Simulation summary

Task: estimate the DFT (PBEsol) result for rubidium silver oxide (RbAgO) (P4/nmm) (remark: without LO-TO splitting).
Answer: highest phonon wavenumber at q = 0 (without LO–TO splitting) 575 1/cm

Task: estimate the PET-OMat-S (machine-learned potential) result for rocksalt yttrium antimonide (remark: without LO-TO splitting).
Answer: highest phonon wavenumber at q = 0 (without LO–TO splitting) 152 1/cm

In the lab, unstrained LuH2 (Fm-3m) shows a highest zone-centre phonon of 1200 cm⁻¹ (powder, Raman spectroscopy).
Q: What does DFT (PBEsol) give for cubic lutetium dihydride (-0.5% (111) biaxial strain) (remark: without LO-TO splitting)?
A: The highest phonon wavenumber at q = 0 (without LO–TO splitting) is 1218 1/cm.

Task: estimate the MACE-MPA-0 (machine-learned potential) result for barium gold indium arsenide (BaAuInAs$_{2}$) (P3m1) (+3% strain along the [0001] axis, no transverse cell relaxation) (remark: without LO-TO splitting).
Answer: highest phonon wavenumber at q = 0 (without LO–TO splitting) 150 1/cm

Q: What does DFT (PBEsol) give for O$_{4}$Sc$_{2}$Zn spinel (remark: without LO-TO splitting)?
A: The highest phonon wavenumber at q = 0 (without LO–TO splitting) is 620 1/cm.

In experiments on unstrained CuInSe2 (I-42d), the highest zone-centre phonon is 212 cm⁻¹ (unpolarised far-infrared reflectivity).
Q: What does revPBE+D3 give for chalcopyrite CuInSe2 (I-42d) (-3% uniaxial strain along [001]) (remark: without LO-TO splitting)?
A: The highest phonon wavenumber at q = 0 (without LO–TO splitting) is 225 1/cm.

Task: estimate the PET-OMat-S (machine-learned potential) result for Hf4Mo2BN (P-3m1) (remark: without LO-TO splitting).
Answer: highest phonon wavenumber at q = 0 (without LO–TO splitting) 575 1/cm

Q: What does MACE-MPA-0 (machine-learned potential) give for Ni3Au (Imm2) (remark: without LO-TO splitting)?
A: The highest phonon wavenumber at q = 0 (without LO–TO splitting) is 244 1/cm.

Task: estimate the DFT (PBEsol) result for Cd$_{2}$SSe (P-6m2) (-1.2% (0001) biaxial strain) (remark: without LO-TO splitting).
Answer: highest phonon wavenumber at q = 0 (without LO–TO splitting) 217 1/cm

Q: What does MACE-MPA-0 (machine-learned potential) give for rocksalt hafnium carbide (Fm-3m) (at 10 GPa) (remark: without LO-TO splitting)?
A: The highest phonon wavenumber at q = 0 (without LO–TO splitting) is 421 1/cm.

Task: estimate the PET-OMat-S (machine-learned potential) result for TiTaRuAl intermetallic (P4mm) (remark: without LO-TO splitting).
Answer: highest phonon wavenumber at q = 0 (without LO–TO splitting) 295 1/cm

Q: What does PBE+D3 give for cubic AsCa$_{3}$N (remark: without LO-TO splitting)?
A: The highest phonon wavenumber at q = 0 (without LO–TO splitting) is 363 1/cm.

Task: estimate the PBE+D3(BJ) result for an ultrathin sheet of tin monoxide (remark: without LO-TO splitting).
Answer: highest phonon wavenumber at q = 0 (without LO–TO splitting) 585 1/cm

Q: What does DFT (PBEsol) give for LiCd$_{2}$ intermetallic (P6/mmm) (using the LiAg$_{2}$ cell parameters) (remark: without LO-TO splitting)?
A: The highest phonon wavenumber at q = 0 (without LO–TO splitting) is 283 1/cm.

In experiments on AlN (F-43m), the highest zone-centre phonon is 646 cm⁻¹ (film, infrared spectroscopic ellipsometry).
Q: What does MACE-MPA-0+D3(BJ) (machine-learned potential) give for aluminum nitride (F-43m) (-1% (111) biaxial strain) (remark: without LO-TO splitting)?
A: The highest phonon wavenumber at q = 0 (without LO–TO splitting) is 654 1/cm.

Q: What does DFT (PBE) give for an ultrathin sheet of zirconium diselenide (uniaxial strain of -2.4% parallel to the shortest primitive vector) (remark: without LO-TO splitting)?
A: The highest phonon wavenumber at q = 0 (without LO–TO splitting) is 255 1/cm.

In experiments on ZrGeO4 (I41/a), the highest zone-centre phonon is 802 cm⁻¹ (powder, Raman spectroscopy).
Q: What does rigid-ion Morse (force field) give for zirconium germanate (P2$_{1}$) (remark: doubtful: it relaxed to a cell whose proportions differ from the given one's by over 8%; without LO-TO splitting)?
A: The highest phonon wavenumber at q = 0 (without LO–TO splitting) is 922 1/cm.

Task: estimate the DFT (PBEsol) result for sodium lithium sulfide (Na$_{3}$LiS$_{4}$) (P-6m2) (-3% strain along the [0001] axis, no transverse cell relaxation) (remark: without LO-TO splitting).
Answer: highest phonon wavenumber at q = 0 (without LO–TO splitting) 472 1/cm

Task: estimate the CHGNet 0.3.0+D3(BJ) (machine-learned potential) result for Sc2AlN3 (P-3m1) (-0.8% uniaxial strain along [0001]) (remark: without LO-TO splitting).
Answer: highest phonon wavenumber at q = 0 (without LO–TO splitting) 660 1/cm

As measured, Si0.5Ge0.5 (diamond-type random alloy, Fd-3m) has a highest zone-centre phonon of 490 cm⁻¹ (film, 300 K, Raman scattering).
Q: What does PET-OMat-S (machine-learned potential) give for GeSi (P-3m1) (remark: without LO-TO splitting)?
A: The highest phonon wavenumber at q = 0 (without LO–TO splitting) is 459 1/cm.

Q: What does CHGNet 0.3.0 (machine-learned potential) give for TiWO5 (Amm2) (remark: without LO-TO splitting)?
A: The highest phonon wavenumber at q = 0 (without LO–TO splitting) is 778 1/cm.

Q: What does PET-OMat-S (machine-learned potential) give for TaNbCrC3 (Imm2) (remark: without LO-TO splitting)?
A: The highest phonon wavenumber at q = 0 (without LO–TO splitting) is 676 1/cm.

Q: What does DFT (PBEsol) give for copper zinc sulfide (CuZnS$_{2}$) (P3m1) (+3% (0001) biaxial strain) (remark: without LO-TO splitting)?
A: The highest phonon wavenumber at q = 0 (without LO–TO splitting) is 319 1/cm.

Task: estimate the DFT-LDA result for Hg$_{2}$SeTe (P3m1) (remark: without LO-TO splitting).
Answer: highest phonon wavenumber at q = 0 (without LO–TO splitting) 170 1/cm

Q: What does PET-OMat-S+D3(BJ) (machine-learned potential) give for MgSnN2 (R-3m) (remark: without LO-TO splitting)?
A: The highest phonon wavenumber at q = 0 (without LO–TO splitting) is 595 1/cm.

Task: estimate the DFT (PBEsol) result for a sheet of WTe2 (remark: without LO-TO splitting).
Answer: highest phonon wavenumber at q = 0 (without LO–TO splitting) 247 1/cm

Task: estimate the MACE-MPA-0 (machine-learned potential) result for MoRuSi (F-43m) (remark: without LO-TO splitting).
Answer: highest phonon wavenumber at q = 0 (without LO–TO splitting) 281 1/cm

In experiments on Si0.75Ge0.25 (diamond-type random alloy, Fd-3m), the highest zone-centre phonon is 502 cm⁻¹ (film, 300 K, Raman scattering).
Q: What does DFT-LDA give for GeSi$_{3}$ (R3m) (-0.75% (0001) biaxial strain) (remark: without LO-TO splitting)?
A: The highest phonon wavenumber at q = 0 (without LO–TO splitting) is 510 1/cm.

Task: estimate the SevenNet-l3i5 (machine-learned potential) result for tantalum lead selenide (TaPbSe$_{2}$) (P-6m2) (-3% uniaxial deformation along [11-20]) (remark: without LO-TO splitting).
Answer: highest phonon wavenumber at q = 0 (without LO–TO splitting) 256 1/cm

Task: estimate the SevenNet-l3i5 (machine-learned potential) result for iron rhodium germanide (FeRhGe) (P-62m) (remark: without LO-TO splitting).
Answer: highest phonon wavenumber at q = 0 (without LO–TO splitting) 268 1/cm

Task: estimate the MACE-MPA-0+D3(BJ) (machine-learned potential) result for S$_{3}$Sb$_{4}$Te$_{3}$ (R3m) (remark: without LO-TO splitting).
Answer: highest phonon wavenumber at q = 0 (without LO–TO splitting) 256 1/cm

Measurements on HfO8Si2Zr (alloy, I41/amd) find a highest zone-centre phonon of 1014 cm⁻¹ (Raman spectroscopy).
Task: estimate the DFT-LDA result for HfO$_{8}$Si$_{2}$Zr (I-4m2) (remark: without LO-TO splitting).
Answer: highest phonon wavenumber at q = 0 (without LO–TO splitting) 1026 1/cm